Calculated properties

At the HSE06 level, BaSrAl$_2$Ga$_2$O$_8$ [P$\bar{3}$] (+1% biaxial strain in the (0001) plane, other dimensions held) shows a computed smallest direct gap of 5.282 eV.
According to HSE06+D3, WMoSe4 [Cm] (at 2 GPa) has a computed smallest direct gap of 1.799 eV. Measurements on WMoSe4 (alloy, P63/mmc) at ambient pressure find a smallest direct gap of 1.6 eV (80 K, reflectance).
According to r2SCAN, Pb3S2Se [P-3m1] has a computed smallest direct gap of 0.687 eV.
According to HISS, bismuth sesquioxide [Fdd2] has a computed smallest direct gap of 3.065 eV. As measured, Bi2O3 (β, tetragonal, P-421c) has a band gap of 2.58 eV.